Crystal, Space group, System, Method, Remark, Result, experiment
TiMo4, C2/m, -, r²SCAN, -, volume 16 Å3/atom, -
ordered Rb0.5Na0.5PbSb0.25As0.75, Cm, +2% biaxial strain in the (001) plane, HSE, -, unit-cell edge length a 26.05 Å; b-axis lattice constant 4.443 Å; length of lattice vector c 7.469 Å; ρ 5.603 g/cm³; mean nearest-neighbour distance 2.965 Å; shortest Pb–neighbor distance in the first coordination shell 2.799 Å, -
ZrRhAl5, P4/mmm, -1.6% biaxial strain in the (100) plane, vdW-DF3-opt2, -, electronic DOS in a window of about ±0.2 eV centered on the Fermi energy 0.326 states/eV per atom; strain energy 7.643 meV/atom; ⟨σ∥⟩ (tension positive) -4.551 GPa, -
VTe3, Cmcm, at 2 GPa, r²SCAN+D3(BJ), -, volume 24 Å3/atom, -
Al3Cu4, I4/mmm, +1% uniaxial strain along [001], EAM (force field), -, volume 14 Å3/atom, -
Ti5Ru6Al, Immm, -, vdW-DF3-opt2, -, electronic DOS in a window of about ±0.4 eV centered on the Fermi energy 0.340 states/eV per atom, -
YScAlIn3Te6, P1, -, PET-OMat-S (machine-learned potential), -, shear sound speed (polycrystalline) 1.501 km/s; Debye temperature ΘD from the average sound velocity 156.3 K, -
NbMo3Se5Te3, P3m1, -, GGA-PBEsol, doubtful: it includes the strain energy of another functional's geometry, ΔHf -0.5 eV per atom, -
K2NiF4-type Ca2GeO4, I4/mmm, +1.5% biaxial strain in the (001) plane, DFT-LDA, -, volume 12 Å3/atom, "unstrained Ca2GeO4 (Pnma): volume = 14.46 Å³/atom (295 K, diffraction)"
ordered Mo0.5W0.5Co2Ni, Cmmm, -2.4% biaxial strain in the (010) plane, BLYP, -, electronic DOS in a window of about ±0.2 eV centered on the Fermi energy 1.126 states/eV per atom, -
CuAu-ordered InGaP2, P-4m2, -, r²SCAN, -, calculated Eg (direct) 1.359 eV, "Ga0.5In0.5P (alloy, F-43m): band gap = 1.9 eV (298 K, direct, random alloy (disordered Ga/In))"
HBr, P63/mmc, -, r²SCAN+D3(BJ), -, ρ 3.851 g/cm³; mean nearest-neighbour distance 1.940 Å; unit-cell edge length a 3.359 Å; length of lattice vector c 7.140 Å; shortest H nearest-neighbor distance 1.940 Å, "HBr (cubic, Fm-3m): density = 2.78 g/cm³ (100 K)"
CoAgCuAl, Pmmm, -, MACE-MPA-0 (machine-learned potential), -, ΔHf 0.0 eV per atom, -
Rh7Ag, Fm-3m, +1.2% biaxial strain in the (001) plane, HSEsol, -, electronic DOS in a window of about ±0.2 eV centered on the Fermi energy 0.879 states/eV per atom; strain energy 4.198 meV/atom; ⟨σ∥⟩ (tension positive) 4.152 GPa, -
CBr3F, Pnma, -, HSE06+D3(BJ), doubtful, hole conductivity effective mass (directional harmonic mean) 3.247 m_e, -
Mg3Zn3S4Se2, P3m1, -2% uniaxial strain along [1-100], GGA-PBEsol, -, hole conductivity effective mass (directional harmonic mean) 0.433 m_e; strain energy 1.824 meV/atom; applied uniaxial stress (σ > 0 for tension) -1.246 GPa, -